DFT results

| Formula | Symmetry | Theory | Calculated band gap E$_g$ [eV] | measured |
|---|---|---|---|---|
| magnesium beryllium fluoride (MgBe$_2$F$_6$) | C2/c, No. 15 | HSEsol | 9.68 | - |
| thortveitite-type In2Ge2O7 | C2/m | HSE06 hybrid DFT | 3.86 | band gap 4.43 eV |
| BaPtO3 | Pnma | HSE06 hybrid DFT | 3.70 | - |
| Bi1 F1 Mg16 O31 Si7 | R3m, No. 160 | r2SCAN0 | 6.91 | - |
| aluminum tantalum oxide (AlTaO$_4$) | P3$_1$21, No. 152 | HSE06 hybrid DFT | 6.58 | - |
| Al3 In3 S8 Si1 | P222, No. 16 | HSE06 hybrid DFT | 1.03 | - |
| chalcopyrite ZnGeAs2 | I-42d | G0W0 with spin-orbit coupling | 0.95 | band gap 1.15 eV |
| Cs1 Ge3 P3 | C2/m, No. 12 | HSE06 hybrid DFT | 1.79 | - |
| Ge2 Se1 Te1 | P6$_3$mc, No. 186 | evGW0 | 0.64 | - |
| yttrium bismuth sulfide (Y$_4$BiS$_2$) | Cmcm, No. 63 | HSE06 with spin-orbit coupling | 0.00 | - |
| LiMgAlO3 | P3112 | DD-RSH-CAM | 9.09 | - |
| strontium bismuth oxide (Sr$_3$Bi$_4$O$_9$) | P1, No. 1 | HSE06 hybrid DFT | 3.16 | - |